DFT results

## LaScCu2 (P4/mmm), (111) surface
r2SCAN meta-GGA results
surface energy: 1.16 J/m²

## Cu on Rh(100), at 350 K and 0.001 ML/s
DFT (PBE) results
terrace barrier: 0.592 eV

## Y3Ni2PdBi3 (Pmm2)
r²SCAN+rVV10 results
volume: 22.7 Å³ per atom

## chalcopyrite CuAlSe2 (I-42d)
HSE06+D3 results
volume: 21.0 Å³ per atom
measured: volume = 21.54 Å³/atom (diffraction)

## Li2AcSn (Fm-3m)
r2SCAN meta-GGA results
volume: 23.7 Å³ per atom

## CuAlTe2 (P-4m2), H in an interstitial position (H_i)
the study of a defect (r²SCAN, against HSE06's band edges) results
defect's formation energy in mid-gap, under the growth that favours it: 1.50 eV

## AcThNi4 (P4/nmm)
r2SCAN meta-GGA results
volume: 18.9 Å³ per atom

## ZrCl (R-3m)
r²SCAN+rVV10 results
net moment: 0.00 μB per atom